Within MACE-MPA-0 (machine-learned potential), trigonal GaAlNAs in P3m1 is found to have a mean atomic volume of 16.7 A^3/atom.

Within DFT (LDA), trigonal ordered WS₁.₅Se₀.₅ in P3m1 is found to have a mean atomic volume of 17.7 A^3/atom.

Within DFT (PBE), trigonal NiCu in P3̄m1 is found to have a mean atomic volume of 11.4 A^3/atom.

Within SevenNet-l3i5 (machine-learned potential), TaWMo2P4 in Pmm2 is found to have a mean atomic volume of 14.9 A^3/atom.

tetragonal CeYCu₄Si₂Ge₂ in P4mm (SL with (m, n) = (1, 1)) was studied in DFT (PBEsol), where its mean atomic volume equals 16.1 A^3/atom.

Within PW91, monoclinic Cu₂ZnSnSe₂S₂ in C2 (SL with (m, n) = (1, 1)) is found to have a mean atomic volume of 22.3 A^3/atom.

tetragonal NaMgAs in P4/nmm was studied in DFT (PBEsol), where its mean atomic volume equals 22.7 A^3/atom. As measured, it has a volume of 23.26 Å³/atom (diffraction).

Within DFT (PBE), orthorhombic TaV in Cmme (SL with (m, n) = (2, 2)) is found to have a mean atomic volume of 16.0 A^3/atom.

monoclinic FeCoSb₂PS in Pm (SL with (m, n) = (1, 1)) was studied in DFT (PBEsol), where its mean atomic volume equals 16.2 A^3/atom.

tetragonal CsNaTe in P4/nmm was studied in PBE+D3(BJ), where its mean atomic volume equals 39.0 A^3/atom.

HfZrSeTe3 in P3m1 (2 + 2 superlattice) was studied in PBE+D3(BJ), where its mean atomic volume equals 27.4 A^3/atom.

monoclinic CdHg₂Zn₃S₆ in Cm was studied in MACE-MPA-0 (machine-learned potential), where its mean atomic volume equals 23.4 A^3/atom.

orthorhombic PdGe was studied in DFT (PBEsol), where its mean atomic volume equals 16.3 A^3/atom. As measured, it has a volume of 15.75 Å³/atom (diffraction).

tetragonal AgCuIn₂Se₄ in I4̄ was studied in PET-OMat-S (machine-learned potential), where its mean atomic volume equals 27.1 A^3/atom.

TiNbRu2Al4 in P-4m2 was studied in PET-OMAD-S (machine-learned potential) (remark: doubtful: it relaxed to a cell whose proportions differ from the given one's by over 8%), where its mean atomic volume equals 14.6 A^3/atom.

Within MACE-MPA-0 (machine-learned potential), MgScAu6 in P-3m1 (2 + 2 superlattice) is found to have a mean atomic volume of 18.2 A^3/atom.